Simulation summary

At the WC level, MnCsC3N3 (Fm-3m) (-2.25% strain along the [111] axis, no transverse cell relaxation) shows a density of states within about 0.4 eV of the Fermi level of 0.223 states/eV per atom, a spin polarisation near the Fermi level of -92.10 % and a largest spin moment on one atom of 1.395 μB.
According to DFT (r2SCAN), Ag5SbO4S (P4/nmm) (on the lattice of Ag5SbO4Se) has a computed smallest direct gap of 0.539 eV.
At the DFT (r2SCAN) level, CuAg3F8 (R-3m) shows a lattice constant a of 7.441 Å, a lattice constant c of 9.447 Å, a density of 5.928 g/cm³ and a mean distance to the nearest neighbour of 2.018 Å.
At the DFT (r2SCAN) level, Cr2HfN (Immm) shows a volume of 13 Å³/atom.
According to rev-vdW-DF2, Hf3SSeTe4 (P3m1) has a volume of 28 Å³/atom.
At the M11 level, C8H10N2O6 (P1) (+1.2% uniaxial strain along [100]) shows a computed smallest direct gap of 9.924 eV.
According to DFT (r2SCAN), SnIrTe4 (C2) has a volume of 28 Å³/atom.
According to hybrid DFT (HSE06), WHfSi2C4 (P3m1) (P3m1 chemical order, 10% hetero-pairs) has a density of states within about 0.4 eV of the Fermi level of 0.205 states/eV per atom.
According to DFT (r2SCAN), Bi3In7As2Sb2 (R3m) has a volume of 35 Å³/atom.
According to DFT (LDA), 8H-ZnS (P6_3mc) (-2.4% equibiaxial strain in (11-20)) has a mean electron effective mass of 0.17 m_e. In the lab, unstrained ZnS (phase not stated) shows an electron mass of 0.28 m_e (at Γ).
At the PET-OMat-S (machine-learned potential) level, Fe2MnCrZr2 (Cmcm) shows a bulk modulus of 109 GPa.
At the DFT (r2SCAN) level, Al2La4O (I4/mmm) shows an elastic constant C33 of 66.24 GPa, an elastic constant C44 of 13.64 GPa, a Poisson's ratio (Hill average) of 0.317, a longitudinal speed of sound in a polycrystal of 4.054 km/s, a transverse speed of sound in a polycrystal of 2.100 km/s and an elastic Debye temperature of 228.1 K.
According to rev-vdW-DF2, CuCN (P6mm) (remark: doubtful: two programs disagree under rev-vdW-DF2) has a computed smallest direct gap of 1.630 eV.
According to r²SCAN+SOC, delta-WC (-0.75% equibiaxial strain in (11-20)) has a volume of 10 Å³/atom. As measured, unstrained WC (P-6m2) has a volume of 10.38 Å³/atom (diffraction).
At the DFT-PBEsol level, CaBPO5 (P3_121) shows a formation energy of -2.8 eV/atom.
At the DFT-PBEsol level, NbTa2SiC4 (P3m1) shows a lowest optical phonon at the zone centre (negative if imaginary) of 66.49 cm⁻¹.
At the HSE06+D3(BJ) level, C4H6N4O4 (R-3) shows a computed band gap of 4.6 eV.
According to r²SCAN0, SnKH (P2_1/m) has a computed smallest direct gap of 1.624 eV.
At the DFT-PBEsol level, RbN3 (R-3m) shows a static dielectric constant of 5.
At the optB88-vdW level, Zn2Mg4STe5 (P3m1) (remark: doubtful: it includes the strain energy of another functional's geometry) shows a formation energy of -0.7 eV/atom.
At the r²SCAN+D3(BJ) level, C10H10Cl2HgN6O2 (P-1) (at 6 gigapascals) shows a hole mass (harmonic mean over directions) of 1.356 m_e.
According to DFT-PBEsol, In5LiS4Se4 (P-42m) (uniaxially strained by +1% along [110]) has an energy relative to the unstrained cell of 0.371 meV/atom and a uniaxial stress, positive in tension of 0.578 GPa.
At the PET-MAD-S 1.6 (machine-learned potential) level, Nb2TaSi6 (I2_12_12_1) (I212121 chemical order, 67% hetero-pairs) shows a bulk modulus of 163 GPa.
According to DFT (r2SCAN), RhV7 (Im-3m) has a lattice constant a of 5.952 Å, a density of 7.238 g/cm³ and a mean distance to the nearest neighbour of 2.577 Å.